Benchmark for Sr2MgGe2O7 (P-421m)

Static dielectric constant. Measurements give 8.56 (polycrystal, microwave dielectric measurement). Calculations give 8.78 with r²SCAN.